First-principles data

Formula; Symmetry; Case; experiment; Functional; Remark; Result
AlZnNi₃Ca; #10; -; -; DFT-LDA; -; cell volume per atom 14 Å^3/atom
InGaN2; R3m; -1% biaxial strain in the (0001) plane; -; PBEsol on HSE06 bands + spin-orbit coupling; -; "electron mobility (directional average, 300 K) 2961 cm²/Vs; electron mobility (strain-plane average, 300 K) 2864 cm²/Vs; μe,⊥(300 K) along the strain-plane normal 3156 cm²/Vs; Tr(μh)/3 at T = 300 K 91.25 cm²/Vs; μh (strain-plane average, 300 K) 119.2 cm²/Vs; component of the hole mobility tensor normal to the strained plane at 300 K 35.38 cm²/Vs"
AgNCO; #11; under biaxial strain of +2% in the (001) plane; unstrained AgNCO (P21/m): highest zone-centre phonon = 2152 cm⁻¹ (powder, FT-IR absorption); PET-MAD-S 1.6+D3(BJ) (machine-learned potential); without LO-TO splitting; highest optical phonon frequency at Γ 2210 cm⁻¹
GaAs; P42/mnm; +1.2% biaxial strain in the (001) plane; unstrained GaAs (F-43m): highest zone-centre phonon = 269.1 cm⁻¹ (polycrystal, 295 K, micro-Raman); HSE; without LO-TO splitting; highest optical phonon frequency at Γ 278 cm⁻¹
WOCl4; I4; +1% biaxial strain in the (001) plane; -; r2SCAN+rVV10; -; lattice strain Δd/d0 of the (001) planes -0.209 %
ZrTa₃C₄; #187; -; -; GGA-PBEsol; without LO-TO splitting; highest optical phonon frequency at Γ 736 cm⁻¹
Cu₂Nb; #191; -; -; HSE; without LO-TO splitting; highest optical phonon frequency at Γ 238 cm⁻¹
primitive-mixed CuAu CZTS; -; -; Cu2ZnSnS4 (I-4): highest zone-centre phonon = 352 cm⁻¹ (single crystal, polarised Raman scattering); DFT-LDA; without LO-TO splitting; highest optical phonon frequency at Γ 328 cm⁻¹